At the PBEsol level, tetragonal Cs<sub>2</sub>SnBrClI<sub>4</sub> (I4mm) shows a calculated minimum vertical band gap of 0.231 eV.
Experimentally, BaTiO3 (tetragonal, P4mm) has a smallest direct gap of 3.13 eV (single crystal, 298 K, from k^2 extrapolation, optical absorption edge). At the HSE06 level, rhombohedral BaTiO3 (R3m) shows a calculated minimum vertical band gap of 4.019 eV.
At the HSE06@PBE level, tetragonal ZnSnO<sub>2</sub> (P4mm) shows a calculated minimum vertical band gap of 2.571 eV.
At the PBEsol0 level, Sc3GaO6 (R3) (-3% biaxial strain in the (11-20) plane) shows a calculated minimum vertical band gap of 6.952 eV.
Measurements on unstrained AlN (wurtzite, P63mc) find a band gap of 6.2 eV (300 K, direct). At the HSE06@PBE level, wurtzite AlN (P63mc) (-4.5% uniaxial strain along [11-20], other dimensions held) shows a calculated minimum vertical band gap of 5.772 eV.
Experiment gives unstrained HfO2 (monoclinic, P21/c) a smallest direct gap of 5.61 eV (powder, 300 K, diffuse reflectance). At the GW (G0W0 from PBE) level, rutile hafnia (P4<sub>2</sub>/mnm) (+1.6% biaxial strain in the (001) plane, other dimensions held) shows a calculated minimum vertical band gap of 5.635 eV.
At the vdW-DF-cx level, rhombohedral zinc silicon nitride (ZnSiN<sub>2</sub>) (R3m) (-3% biaxial strain in the (10-10) plane) shows a calculated minimum vertical band gap of 0.657 eV.
According to PBEsol, MgZnSe2 (P63mc) has a calculated minimum vertical band gap of 1.560 eV.
According to HSE06@PBE, GeSi5N8 (Pm) (+1% biaxial strain in the (010) plane, other dimensions held) has a calculated minimum vertical band gap of 5.584 eV.
According to HSE06@PBE, trigonal GaAl<sub>2</sub>BN<sub>4</sub> (P3m1) (at 12 GPa) has a calculated minimum vertical band gap of 5.232 eV.
According to HSE06@PBE, As5P3O12 (P1) has a calculated minimum vertical band gap of 4.451 eV.
According to PBEsol, CaCl2-type calcium bromide (Pnnm) (+1% uniaxial strain along [010]) has a calculated minimum vertical band gap of 4.470 eV.
At the HSE06 level, SiGe9 (R3m) (remark: doubtful: the step to a band edge, which was taken from another method's bands, may not hold here) shows a calculated minimum vertical band gap of 0.915 eV.
At the LDA level, trigonal In<sub>2</sub>PAs (P3m1) (remark: doubtful: the gap is so narrow that the bands may be crossed or inverted) shows a calculated minimum vertical band gap of 0.111 eV.
At the PBE0 level, tetragonal Sr<sub>2</sub>HfSnO<sub>6</sub> (I4/m) shows a calculated minimum vertical band gap of 6.619 eV.
When unstrained LiBO2 (P21/c) is measured, the optical gap is 7.56 eV (vacuum-UV transmission cutoff). At the HSE06@PBE level, monoclinic lithium metaborate (-0.75% uniaxial strain along [001]) shows a calculated minimum vertical band gap of 7.511 eV.
When unstrained AlAs (F-43m) is measured, the smallest direct gap is 2.9 eV (300 K). According to GW (G0W0 from PBE), aluminum arsenide (AlAs) (+1% biaxial strain in the (001) plane, other dimensions held) has a calculated minimum vertical band gap of 2.270 eV.
At the GW (G0W0 from PBEsol) level, cubic TiPtSi (F-43m) (-1.6% biaxial strain in the (001) plane) shows a calculated minimum vertical band gap of 2.274 eV.
When TiO2 (anatase, I41/amd) is measured, the smallest direct gap is 3.98 eV (experiment quoted from earlier work). According to PBE, tetragonal titanium dioxide (TiO<sub>2</sub>) (I4/m) has a calculated minimum vertical band gap of 2.340 eV.
According to PBE, monoclinic Sc<sub>2</sub>InN<sub>3</sub> (C2/m) (+0.8% biaxial strain in the (001) plane) has a calculated minimum vertical band gap of 1.117 eV.
According to rev-vdW-DF2, hexagonal WSeTe (P6<sub>3</sub>mc) has a calculated minimum vertical band gap of 1.381 eV.
As measured, SiO2 (P42/mnm) has an optical gap of 8.75 eV (single crystal, 290 K, optical absorption threshold). At the PBE level, beta-quartz silica shows a calculated minimum vertical band gap of 5.706 eV.
According to LDA, calcite-type gallium borate (+2% biaxial strain in the (10-10) plane) has a calculated minimum vertical band gap of 3.757 eV.
According to HSE06@PBE, tetragonal MgSnS<sub>2</sub> (P4mm) has a calculated minimum vertical band gap of 1.806 eV.